Ba2SiGeO6 [P2_1, No. 4] was studied in r²SCAN (remark: without LO-TO splitting), where its ω_max(Γ) equals 1000 cm^-1.
Cu2SiO4 [I-42d] was studied in r²SCAN, where its net magnetization equals 0.29 μB per atom.
Li2CaMgBrCl5 [P1] was studied in HSE (remark: doubtful: it includes the strain energy of another functional's geometry), where its energy of mixing ΔE_mix (reference states: Li2CaMgCl6 and Li2CaMgBr6, both in space group R3) equals 0.466 meV per atom.
Within r²SCAN, Co2ZrBa [P4/mmm, No. 123] is found to have a density of states N(E) averaged over approximately E_F ± 0.2 eV of 0.658 states/eV per atom, a mean carrier speed at the Fermi energy of 4.488 10⁵ m/s, a degree of spin polarisation around E_F of 9.64 % and a largest single-site spin moment (m_max) of 1.409 μB.
Within PBEsol+D3(BJ), BeCsBr3 [Cmc2_1, No. 36] is found to have an electron band mass of 0.34 m_e.
TiV2Ga3 [Cmmm] (-1.2% uniaxial strain along [010]) was studied in PET-OMAD-S (machine-learned potential), where its average volume per atom equals 14.0 Å³/atom.
In4NAs3 [Amm2, No. 38] was studied in r²SCAN, where its density of states N(E) averaged over approximately E_F ± 0.2 eV equals 0.124 states/eV per atom.
Within PET-OMAD-S (machine-learned potential), WP (tungsten monophosphide) [P6_3/mmc, No. 194] (B4-type starting model) is found to have an average volume per atom of 17.4 Å³/atom. As measured, WP (Pnma) has a volume of 14.39 Å³/atom (diffraction).
MoZnN2 [P6_3/mmc, No. 194] was studied in GGA-PBEsol, where its low-frequency dielectric constant equals 33.0.
Within GGA-PBEsol, ZnCu2SiSSe3 [Cm, No. 8] (ε_biax = +1.6% in the (001) plane) is found to have an average volume per atom of 20.1 Å³/atom.
B19 PtTi [Pmma, No. 51] (ε_biax = +1% in the (001) plane) was studied in HSE (remark: without LO-TO splitting), where its ω_max(Γ) equals 246 cm^-1.
ScSb2Se4Br [C2/m, No. 12] was studied in SevenNet-l3i5 (machine-learned potential), where its bulk modulus B_0 equals 21 GPa.
CdNa2Cl4 [Cmmm, No. 65] was studied in r²SCAN (remark: without LO-TO splitting), where its ω_max(Γ) equals 220 cm^-1.
Within HSE, AgNi2V [P4/mmm, No. 123] is found to have a min. optical phonon freq. at Γ (imag. as negative) of 98.37 cm^-1.
BaNaSF [P4/nmm, No. 129] was studied in DD-PBE0, where its calculated lowest direct band-gap energy E_dir equals 5.311 eV.
Within optB88-vdW, SnNI [P4/nmm, No. 129] is found to have a ΔH_f of 0.15 eV per atom.